DFT results

r²SCAN gives tetragonal GeWO5 (space group P4/n) a bulk elastic modulus of 57 GPa.
r²SCAN predicts that tetragonal NaFe4As2 (space group P42/mnm) has a bulk elastic modulus of 82 GPa.
r²SCAN gives Zn6Hf7N14 (space group P3) a bulk elastic modulus of 175 GPa.
r²SCAN gives orthorhombic La2OsPtAl2 (space group Pmc21) a bulk elastic modulus of 97 GPa.
r²SCAN predicts that chalcopyrite BeSnAs2 (space group I-42d) has a bulk elastic modulus of 68 GPa.
r²SCAN gives tetragonal Be4ThN4 (space group P4/nbm) a bulk elastic modulus of 201 GPa.
r²SCAN predicts that La2Hf3N6 (space group C2/m) has a bulk elastic modulus of 171 GPa.
r²SCAN gives orthorhombic tantalum nitride (space group Amm2) a bulk elastic modulus of 344 GPa. In experiments on TaN (P-6m2), the bulk modulus is 369 GPa (powder, synchrotron XRD in a diamond anvil cell to 41 GPa).